According to r²SCAN+rVV10, zircon-type TbAsO4 has a bulk elastic modulus of 149 GPa.
At the r2SCAN meta-GGA level, zirconium aluminum antimonide (Zr5AlSb3) (space group P63/mcm) shows a bulk elastic modulus of 118 GPa.
At the r²SCAN+rVV10 level, BiSc6S4 (space group P63/mmc) shows a bulk elastic modulus of 90 GPa.
At the r²SCAN+rVV10 level, lanthanum molybdenum palladium antimonide (La16MoPd15Sb32) (space group I-42m) shows a bulk elastic modulus of 72 GPa.
According to r²SCAN+rVV10, GaCrTeO6 (space group P42nm) has a bulk elastic modulus of 225 GPa.
According to r²SCAN+rVV10, Ruddlesden–Popper Cs3Pb2Br7 has a bulk elastic modulus of 18 GPa.
At the r²SCAN+rVV10 level, BiFeSb14Te24 (space group Cm) shows a bulk elastic modulus of 30 GPa.
At the r2SCAN meta-GGA level, yttrium scandium silicide (YSc2Si4) (space group Immm) shows a bulk elastic modulus of 104 GPa.
According to r2SCAN meta-GGA, RhIn3 intermetallic (space group P42/mnm) has a bulk elastic modulus of 88 GPa.
At the r²SCAN+rVV10 level, CaPtIn (space group Pnma) shows a bulk elastic modulus of 85 GPa.
According to r²SCAN+D4, 3R-MoS2 (space group R3m) has a bulk elastic modulus of 55 GPa. Experiment gives it a bulk modulus of 49 GPa (3-layer polytype, powder, 300 K, synchrotron X-ray diffraction).
According to r2SCAN meta-GGA, calcium zirconium selenide (CaZr4Se8) (space group R-3m) has a bulk elastic modulus of 39 GPa.
According to r²SCAN+U, orthorhombic CrVO4 has a bulk elastic modulus of 109 GPa. As measured, it has a bulk modulus of 63 GPa (CrVO4-type).
According to r2SCAN meta-GGA, zirconium iron nitride (Zr4Fe2N) (space group Fd-3m) has a bulk elastic modulus of 135 GPa.
At the r2SCAN meta-GGA level, ordered MnSb0.25As0.75 (space group P-6m2) shows a bulk elastic modulus of 63 GPa.
At the r2SCAN meta-GGA level, Mn13Fe3 (space group Amm2) shows a bulk elastic modulus of 89 GPa.
At the r²SCAN+U level, GdCrTeO6 (space group P-31c) shows a bulk elastic modulus of 158 GPa.
At the r²SCAN+rVV10 level, BaIr2In9 intermetallic (space group P6/mmm) shows a bulk elastic modulus of 73 GPa.
At the r2SCAN meta-GGA level, yttrium scandium zirconium nitride (YScZr8N10) (space group P4/m) shows a bulk elastic modulus of 248 GPa.
According to r²SCAN+U, CdZn8Fe3(PO4)8 (space group P-1) has a bulk elastic modulus of 117 GPa.
At the r²SCAN+rVV10 level, LiGeSbTe3 (space group P1) shows a bulk elastic modulus of 29 GPa.
At the r²SCAN+rVV10 level, Sr3Ir (space group Cmcm) shows a bulk elastic modulus of 24 GPa.
According to r²SCAN+rVV10, Ag8Cu8Zn8Sn7WSe32 (space group I-4) has a bulk elastic modulus of 63 GPa.
At the r²SCAN+D4 level, Li2TeO3 (space group C2/c) shows a bulk elastic modulus of 25 GPa.
According to r²SCAN+U, iron titanium oxide (FeTi2O5) (space group C2/c) has a bulk elastic modulus of 181 GPa.
According to r²SCAN+rVV10, AgGe3S8F48 (space group C2/m) has a bulk elastic modulus of 18 GPa.
At the r²SCAN+rVV10 level, terbium bismuth chloride (TbBiCl6) (space group Amm2) shows a bulk elastic modulus of 31 GPa.
According to r2SCAN meta-GGA, K2Ag2GeS4 (space group Fddd) has a bulk elastic modulus of 25 GPa.
According to r2SCAN meta-GGA, theta-CuAl2 has a bulk elastic modulus of 115 GPa. Experiment gives it a bulk modulus of 117 GPa (powder, equation of state fit).
At the r²SCAN+rVV10 level, Cu2BeSnSe4 (space group I-4) shows a bulk elastic modulus of 71 GPa.
According to r2SCAN meta-GGA, bismuth magnesium oxide (BiMgO3) (space group P21/c) has a bulk elastic modulus of 140 GPa.
According to r2SCAN meta-GGA, HfZr2N2 (space group C2/m) has a bulk elastic modulus of 200 GPa.